First-principles data

At the B3PW91 level, ordered GeS0.25Se0.5Te0.25 in No. 6 (-0.75% axial strain in the [010] direction) shows a calculated minimum direct band gap of 1.640 eV.
According to DFT-PBE, ordered AlP0.875As0.125 in No. 25 has a d_max from P to its first coordination shell of 2.396 Å.
At the DFT-r2SCAN level, Co3Fe in No. 123 (remark: not the ground state) shows a calculated bandgap of 0.00 eV.
At the PET-OMAD-S (machine-learned potential) level, ordered Ge0.5Si2.5N4 in No. 216 shows a ΔHf of -1.03 eV per atom.
At the MACE-MPA-0 (machine-learned potential) level, Cd2MgN2 in I4/mmm (remark: without LO-TO splitting) shows a highest phonon wavenumber at q = 0 (without LO–TO splitting) of 624 cm-1.
At the DFT-PBE level, LaLuAl2O6 in P4/mmm shows a V/N of 10.5 Å³ per atom.
According to MACE-MPA-0 (machine-learned potential), MoTaN2 in No. 187 has a ΔHf of -0.60 eV per atom.
According to PBE+D3(BJ), TiS2 in P-3m1 has a c13 of 11.92 GPa, a c33 of 59.46 GPa, a c44 of 21.01 GPa and a VRH Poisson's ratio of 0.193.
According to SevenNet-l3i5 (machine-learned potential), BaCaF2Br2 in R3m has a ΔHf of -2.98 eV per atom.
According to DFT-PBEsol, HfPdGe in No. 129 has a V/N of 17.6 Å³ per atom.
According to DFT-PBE, Ni2InSb in No. 225 has a DOS within ~0.2 eV of EF of 0.523 states/eV per atom and a mean Fermi speed of 4.691 10⁵ m/s.
According to DFT-PBEsol, PbRuO4 in No. 113 (-1% (100) biaxial strain) has a V/N of 12.3 Å³ per atom.
At the DFT-PBEsol level, antifluorite Li2Te shows a hole eff. mass (directional harmonic avg.) of 0.460 m0.
At the GFN1-xTB (tight binding) level, BC8 Ge (-1% (111) biaxial strain) shows a V/N of 22.3 Å³ per atom. Experimentally, unstrained Ge (Fd-3m) has a volume of 22.63 Å³/atom (298 K, diffraction).
At the DFT (LDA) level, ordered Li3OCl0.5Br0.5 in No. 123 (+2% (001) biaxial strain) (remark: doubtful) shows a hole eff. mass (directional harmonic avg.) of 1.060 m0.
At the SevenNet-0 (machine-learned potential) level, Sr2Ti2Bi2OF2 in I4/mmm shows a V/N of 20.8 Å³ per atom.